Simulation summary

We ran HSE on an ultrathin sheet of chromium(III) oxychloride (-0.5% in-plane uniaxial strain perpendicular to the shortest lattice vector) and found that its magnetic moment is 1.00 μB per atom. We ran SCAN on SnPb3Se2Te2 (P4mm) and found that its calculated minimum direct band gap is 0.481 eV. We ran HSE on ordered Zr0.5Ti0.5Se1.5Te0.5 (Cm) (at 1.5 GPa) and found that its density of states within about 0.2 eV of the Fermi energy is 0.068 states/eV per atom. When SnCuY3Se7 (P63) (lattice parameters set to La3CuSnSe7 values) is calculated with HSE, the calculated band gap E_g is 2.29 eV. We ran PET-OMat-S+D3(BJ) (machine-learned potential) on ordered GeTe0.5S1.5 (C2) (uniaxial [010] strain of -0.5%) and found that its ΔE vs. the undeformed cell is 0.046 meV atom⁻¹ and its σ_uniaxial (tensile > 0) is -0.114 GPa. When C6Al2Cl10N2Te4 (P-1) is calculated with r²SCAN+rVV10, the formation enthalpy is -0.57 eV atom⁻¹. We ran r²SCAN on Sn2MoNb5 (P-4m2) (biaxial ε_∥ = -2%, (001) plane) and found that its atomic volume is 17.8 Å³ per atom. When Sn4Si7C (Pm) (ε_biax = +2% in the (010) plane, all other strains zero) is calculated with PET-OMAD-S (machine-learned potential), the ΔE vs. the undeformed cell is 8.968 meV atom⁻¹ and the average in-plane stress (tensile positive) is 3.160 GPa. When HgCd2S3 (Cc) is calculated with r²SCAN, the calculated minimum direct band gap is 0.905 eV. When InAuCu2 (P4/mmm) is calculated with r²SCAN, the bulk modulus is 131 GPa. When NiCo5ZrGe6 (Cmm2) is calculated with r²SCAN, the formation enthalpy is -0.23 eV atom⁻¹. When AgLaF4 (P4/mmm) is calculated with PBEsol+U+D3(BJ), the modulus of rigidity (Hill average) is 26.34 GPa, the Young's modulus (Voigt–Reuss–Hill average) is 71.47 GPa, the elastic constant C11 is 151.3 GPa, the elastic constant C12 is 71.22 GPa and the elastic constant C13 is 54.50 GPa. We ran r²SCAN on MnMg7O8 (P4/mmm) (uniaxial [110] strain of +0.5%) and found that its mean lateral strain ε_lat is -0.097 %. When MoV2Se6 (P1) (P1 configuration) is calculated with LDA (remark: doubtful: it includes the strain energy of another functional's geometry), the formation enthalpy is -0.66 eV atom⁻¹. We ran MACE-MPA-0 (machine-learned potential) on AgYSSe (P21) (remark: without LO-TO splitting) and found that its highest Γ-point phonon frequency is 261 cm-1. When GaInBa2O5 (Cm) (biaxial ε_∥ = -0.5%, (001) plane) is calculated with r²SCAN, the electron band mass is 0.35 m₀. We ran GGA-PBEsol on K2GeF6 (P-3m1) (+2.4% biaxial strain in the (0001) plane, other dimensions held) (remark: without LO-TO splitting) and found that its highest Γ-point phonon frequency is 574 cm-1. In the lab, unstrained K2GeF6 (P-3m1) shows a highest zone-centre phonon of 630 cm⁻¹ (powder, Raman). When ordered Mg0.25Zn0.75S0.25Te0.75 (Amm2) (uniaxial [100] strain of -2%) is calculated with GGA-PBEsol, the directional harmonic mean hole mass ⟨1/m_h*⟩⁻¹ is 0.206 m₀, the ΔE vs. the undeformed cell is 2.072 meV atom⁻¹ and the σ_uniaxial (tensile > 0) is -1.203 GPa. When CuCo (Pmma) is calculated with EAM (force field), the atomic volume is 11.5 Å³ per atom. When Ti5C2N3 (Immm) (+3% biaxial strain in the (001) plane) is calculated with GGA-PBEsol, the atomic volume is 10.0 Å³ per atom. When Co5Nb (Cmmm) (ferromagnetic) is calculated with AM05, the magnetic moment is 0.73 μB per atom. When ordered AgAl0.5Ga0.5O2 (R-3m) is calculated with GAM, the atomic volume is 12.4 Å³ per atom. When Li2SrGeSe4 (I-42m) (at 1.5 GPa) is calculated with HSE, the lattice parameter along the a axis is 6.831 angstrom, the c is 7.975 angstrom, the D_calc is 4.373 g cm⁻³, the mean NN distance is 2.501 angstrom, the shortest Sr–X distance (X in the first shell) is 3.200 angstrom and the longest Sr–neighbour distance in the first coordination sphere is 3.275 angstrom. We ran r²SCAN+D3(BJ) on AlPSiS (P3m1) and found that its bulk modulus is 38 GPa. When Co3Cr (P63/mmc) is calculated with v2-sregTM, the density of states within about 0.2 eV of the Fermi energy is 1.198 states/eV per atom. When BeCu2I4 (I-42m) is calculated with LDA, the atomic volume is 27.1 Å³ per atom. We ran HSE on Sn3In2Cu3 (R-3m) (lattice parameters set to Ag3In2Sn3 values) (remark: doubtful: it relaxed to a cell whose proportions differ from the given one's by over 8%) and found that its density of states within about 0.2 eV of the Fermi energy is 0.318 states/eV per atom. When PbH3Br (Cmc21) (at 2.5 GPa) is calculated with r²SCAN+D3(BJ) (remark: doubtful), the directional harmonic mean hole mass ⟨1/m_h*⟩⁻¹ is 0.849 m₀. When Ti3CrC2N2 (P3m1) is calculated with MACE-MPA-0 (machine-learned potential), the modulus of rigidity (Hill average) is 111.7 GPa, the Young's modulus (Voigt–Reuss–Hill average) is 293.6 GPa, the elastic constant C11 is 457.1 GPa, the elastic constant C12 is 140.0 GPa, the elastic constant C13 is 171.3 GPa and the elastic constant C33 is 494.5 GPa. When AlGaBAs3 (Cm) is calculated with r²SCAN, the formation enthalpy is -0.27 eV atom⁻¹. We ran PBEsol+SOC on MnRaTeO6 (P312) (at 6 GPa) and found that its largest single-site spin moment (m_max) is 2.646 Bohr magnetons and its maximum magnitude of the site-projected orbital moment is 0.025 Bohr magnetons. We ran r²SCAN on BiInCs2I6 (R3) (remark: doubtful; without LO-TO splitting) and found that its highest Γ-point phonon frequency is 111 cm-1.